{"formula": "BaB₆", "sg": "Pm3̄m, cubic", "xc": "r²SCAN", "atomic volume [A^3/atom]": 11.1, "expt.": "volume = 11.11 Å³/atom (diffraction)"}